Computed values

* trigonal ZrHf2S6 [P-3m1], neutral antisite S on the Zr sublattice, 36-atom cell: HSE06@PBE computed widest gap near the Fermi level 1.748 eV, computed gap between filled and empty levels 1.748 eV
* triclinic ordered Ge0.5Sn0.25Si0.25O2 [P1], neutral vacancy on the O sublattice (site 2 of 8), 36-atom cell: PBEsol computed widest gap near the Fermi level 3.226 eV, computed gap between filled and empty levels 3.226 eV
* Sb2Se2Te, Si substituting for Sb (next to 6 Se) in a sheet, under -1.6% of biaxial strain in its plane, 12.5% Si: LDA computed widest gap near the Fermi level 0.315 eV, computed gap between filled and empty levels 0.000 eV
* monoclinic ordered KPt2Se1.5S1.5 [Cm], neutral vacancy on the Se sublattice (site 1 of 2), 24-atom cell: PBE computed widest gap near the Fermi level 0.267 eV, computed gap between filled and empty levels 0.267 eV
* chalcopyrite magnesium silicon arsenide, neutral vacancy on the As sublattice, 32-atom cell: HSE06+D3(BJ) computed widest gap near the Fermi level 0.449 eV, computed gap between filled and empty levels 0.269 eV, net spin moment of the cell 0.998 μB, largest spin moment on one atom 0.114 μB [lab value: undoped MgSiAs2 (I-42d): optical gap 1.83 eV (at an unstated temperature)]
* tetragonal ordered Cd0.5Zn0.5Te [P-4m2]: HSE06@PBE computed widest gap near the Fermi level 1.681 eV, computed gap between filled and empty levels 1.681 eV
* rhombohedral Be4CdS3Se2 [R3m], neutral O at an interstitial site, 40-atom cell: PBEsol+D3(BJ) computed widest gap near the Fermi level 1.763 eV, computed gap between filled and empty levels 1.763 eV
* trigonal Zn3Hg5CdMg3S12 [P31m]: PBEsol computed widest gap near the Fermi level 0.715 eV, computed gap between filled and empty levels 0.715 eV
* tetragonal PbZrBa2O6 [I4/m]: HSE06 computed widest gap near the Fermi level 3.692 eV, computed gap between filled and empty levels 3.692 eV
* rock-salt ScN [Fm-3m]: HSE06 computed widest gap near the Fermi level 0.915 eV, computed gap between filled and empty levels 0.915 eV [lab value: band gap 0.9 eV]
* WZ aluminium arsenide, neutral antisite As on the Al sublattice, 36-atom cell: PBE0@PBE computed widest gap near the Fermi level 1.860 eV, computed gap between filled and empty levels 1.860 eV [lab value: undoped AlAs (zincblende, F-43m): band gap 2.13 eV (300 K, indirect)]
* monoclinic WSnO5 [Pm], vanadium substituting for W (site 1 of 2), 1 in 4: HSE06 computed widest gap near the Fermi level 2.121 eV, computed gap between filled and empty levels 0.000 eV
* Ag2Se [P212121]: B3LYP (remark: doubtful) computed widest gap near the Fermi level 0.428 eV, computed gap between filled and empty levels 0.428 eV [lab value: band gap 0.07 eV (approximate)]
* monoclinic ordered AlP0.5As0.5 [Pm], Te substituting for As (site 2 of 3), 1 in 6: HSE06 computed widest gap near the Fermi level 1.756 eV, computed gap between filled and empty levels 0.000 eV
* HgMgS2 [P3m1], Ga substituting for Hg, 11.1% Ga: PBEsol computed widest gap near the Fermi level 0.766 eV, computed gap between filled and empty levels 0.000 eV
* trigonal Sr2SbCl [P3m1], neutral vacancy on the Sr sublattice (6-fold site), 36-atom cell: HSE06 computed widest gap near the Fermi level 1.271 eV, computed gap between filled and empty levels 0.562 eV, net spin moment of the cell 2 μB, largest spin moment on one atom 0.227 μB
* rhombohedral ordered In0.5Ga0.5AlO3 [R3], Zn substituting for Ga, 1 in 4: PBEsol computed widest gap near the Fermi level 2.840 eV, computed gap between filled and empty levels 0.000 eV
* tetragonal ordered In0.5Ga0.5N [P-4m2], neutral antisite Ga on the In sublattice, 32-atom cell: HSE06@PBE computed widest gap near the Fermi level 1.206 eV, computed gap between filled and empty levels 1.206 eV [lab value: In0.5Ga0.5N (alloy, wurtzite, P63mc): band gap 1.75 eV (film, 295 K, optical absorption)]
* rhombohedral ordered AlP0.5As0.25Sb0.25 [R3m]: HSE06@PBE computed widest gap near the Fermi level 0.867 eV, computed gap between filled and empty levels 0.867 eV
* hexagonal ordered GaSe0.5S0.5 [P6_3mc], under -1.5% of biaxial strain in the (0001) plane: optB88-vdW computed widest gap near the Fermi level 1.360 eV, computed gap between filled and empty levels 1.360 eV
* tetragonal NbKO2S [P4mm], Ba substituting for K, 1 in 6: PW91 computed widest gap near the Fermi level 1.708 eV, computed gap between filled and empty levels 0.000 eV
* gallium(III) phosphide, Sb substituting for P, 1 in 16: HSE06@PBE computed widest gap near the Fermi level 1.977 eV, computed gap between filled and empty levels 1.977 eV [lab value: undoped GaP (F-43m): band gap 2.26 eV (300 K)]
* monoclinic YLuLa2O6 [Pm]: PBEsol computed widest gap near the Fermi level 3.898 eV, computed gap between filled and empty levels 3.898 eV
* tetragonal TaK3O8 [I-42m], Nb substituting for Ta, 1 in 4: r2SCAN+D3(BJ) computed widest gap near the Fermi level 3.507 eV, computed gap between filled and empty levels 3.507 eV
* SrZrN2 [R-3m], neutral Zr vacancy, 28-atom cell: PBEsol (remark: doubtful: the moment doesn't fit the electron count, so bands are partly filled on this k-mesh) computed widest gap near the Fermi level 0.979 eV, computed gap between filled and empty levels 0.000 eV
* hexagonal ordered W0.25Mo0.75Te2 [P-6m2], neutral vacancy on the Te sublattice (site 4 of 4), 36-atom cell: HSE06@PBE computed widest gap near the Fermi level 0.963 eV, computed gap between filled and empty levels 0.963 eV, net spin moment of the cell 2 μB, largest spin moment on one atom 0.605 μB
* orthorhombic tungstic oxide [Pmmn], Ta substituting for W, under -1% of biaxial strain in the (100) plane, 1 in 8: r2SCAN computed widest gap near the Fermi level 1.123 eV, computed gap between filled and empty levels 0.000 eV [lab value: undoped WO3 (P21/c): band gap 2.75 eV (crystalline)]
* germanium(II) sulfide, Br substituting for S in a sheet, 1 in 16: HSE03 computed widest gap near the Fermi level 1.107 eV, computed gap between filled and empty levels 0.000 eV, largest spin moment on one atom 0.112 μB
* SiGe5N8 [Pm], neutral Ge vacancy (site 3 of 5), 28-atom cell: PBE computed widest gap near the Fermi level 1.444 eV, computed gap between filled and empty levels 0.000 eV
* Zn6S2SeTe3 [P3m1]: HSE06@PBE computed widest gap near the Fermi level 1.201 eV, computed gap between filled and empty levels 1.201 eV
* rhombohedral ordered Si0.5Ge0.5 [R-3m]: r2SCAN computed widest gap near the Fermi level 0.534 eV, computed gap between filled and empty levels 0.534 eV [lab value: Si0.5Ge0.5 (alloy, amorphous): optical gap 1.43 eV (film, hydrogenated a-Si,Ge:H, about 50 at.% Ge, magnetron sputtered, Tauc plot)]
* trigonal ordered Cd0.25Zn0.75S0.5Se0.5 [P3m1], P substituting for S (next to 4 Zn), 1 in 8: LDA computed widest gap near the Fermi level 0.737 eV, computed gap between filled and empty levels 0.000 eV